First-principles data

As measured, unstrained Fe (Im-3m) has a volume of 11.78 Å³/atom (298 K, diffraction). We ran DFT (r2SCAN) on hcp iron in P6₃/mmc, No. 194 (-0.75% equibiaxial strain in (11-20)) and found that its volume is 9.8 Å³ per atom.

When Nb₂Pt in I4/mcm, No. 140 (in the Nb₂Co lattice) is calculated with DFT (PBEsol), the density of electronic states g(E) within roughly 0.2 eV on either side of the Fermi level is 0.922 states/eV per atom, the direction-averaged ωp is 4.204 eV, the Drude ħω_p (ab-plane component) is 4.222 eV, the Drude plasma energy ħω_p along the c axis is 4.169 eV, the ρ × λ (directional average) is 9.524 10⁻¹⁶ Ω m² and the (ρλ)_ab is 9.423 10⁻¹⁶ Ω m².